At the the study of doping limits (r2SCAN, against HSE06's band edges) level, La3ScO6 (R-3, #148) shows a n-type doping limit below the conduction-band bottom of 0.26 eV and a p-type doping limit above the valence-band top of 0.89 eV.
When BaSrZnWO6 (Fm-3m) is measured, the band gap is 3.5 eV (powder, 295 K, diffuse reflectance). According to r2SCAN, BaSrZnWO6 (F-43m, #216) has a calculated least direct gap of 3.56 eV.
At the r2SCAN level, MnFe3Si4 (R3, #146) (remark: 47% if the elements aren't told apart) shows a share of the equilibrium shape on its main form of face of 28 %.
According to r2SCAN, In3GaO6 (R-3, #148) (spin-restricted) has a calculated band gap of 2.0 eV.
At the r2SCAN+U level, a neutral vacant O site (Va_O) in Mn2Fe3W(PO4)6 (R3, #146) (under oxygen-rich conditions) shows a formation energy of 4.5 eV.
At the r2SCAN+U level, the KYMnWO6(001) surface (P21, #4) shows a surface energy of 0.6 J/m2.
At the r2SCAN level, GdPtIn2 (Cmcm, #63) shows a density of 10.84 g/cm³, an energy above competing phases of 0 meV/atom, a cohesive energy of 4.48 eV/atom and a states at Fermi level of 0.40 per eV per atom.
At the r2SCAN+rVV10 level, La10Sn4O3 (I4/mmm) shows a shear modulus of 34 GPa and a Young's modulus of 87 GPa.
According to r2SCAN, Y7NbV8O32 (I-4, #82) has a volume of 12 Å³/atom.
At the r2SCAN level, the Mg2Pd5Cu(201) surface (Pbam, #55) (remark: on (201), with the saddle 0.37 eV below the gas) shows a barrier to splitting gaseous H2 in r2SCAN of 0 eV.
According to r2SCAN, CdP2 (Pna21) has a bulk modulus of 62 GPa.
At the r2SCAN level, orthorhombic BaSiO3 shows a shear modulus of 31 GPa and a Young's modulus of 80 GPa.